Computed values

With r2SCAN+rVV10, we obtain for GaGeI [Cmcm] a shear elastic modulus of 17 GPa and a modulus of elasticity in tension of 42 GPa.
With r2SCAN meta-GGA, we obtain for CuInTe2 [I-42d] a cell volume per atom of 30.3 Å^3/atom. Measurements on it find a volume of 29.33 Å³/atom (diffraction).
With HSE06 hybrid DFT, we obtain for Ca₂V₂O₇ [P-1, no. 2] a computed smallest direct gap of 4.97 eV.
Calculations on SiNCl [Pca21] with optB86b-vdW yield an E_f of -1.31 eV atom⁻¹.
Calculations on TiSiO₄ [I4₁/amd, no. 141] with r2SCAN meta-GGA yield a computed E_g of 3.11 eV.
With r2SCAN+rVV10, harmonic, we obtain for NaGaTe₂ [I4/mcm, no. 140] an ω_min at cell-doubling q-points (r2SCAN, negative if imaginary) of 30 cm-1, a largest vibrational wavenumber at the Brillouin-zone centre (r2SCAN, LO shift omitted) of 233 cm-1, a lowest optical phonon frequency ω_opt(Γ) in r2SCAN (< 0 if imaginary) of 65 cm-1, an avg. phonon freq. (DFT, r2SCAN) of 113 cm-1, a r2SCAN ZPE of 20.9 meV per atom and an upper-to-lower edge frequency ratio of the lowest phonon band gap (r2SCAN, 1 if no gap) of 1.04.
Calculations on La5CuBi3 [P63/mcm] with r2SCAN meta-GGA yield a photon-energy span of the hyperbolic band of 0.00 eV, a CIELAB chroma of 3, a L* value of 70.2, an a* of 1, a b* value of -3 and a minimum plasma energy over polarizations of 1.56 eV.
With r2SCAN meta-GGA, we obtain for NdNiRu [Imma, no. 74] a bulk elastic modulus of 139 GPa.
With r2SCAN meta-GGA, we obtain for Ca₂BiScO₆(11-1) surface [P2₁/c, no. 14] an E_surf of 1.30 J/m².
With r2SCAN meta-GGA, we obtain for ordered Cd₀.₅Zn₀.₅Te₀.₇₅Se₀.₂₅(101) surface [C2, no. 5] an E_vac − E_VBM of 5.60 eV.
With r2SCAN meta-GGA, we obtain for SrZn₂P₂(10-11) surface [P-3m1, no. 164] an E_surf of 0.48 J/m².
With r2SCAN+rVV10, we obtain for TlBi2Te [P4/mmm] a bulk elastic modulus of 47 GPa.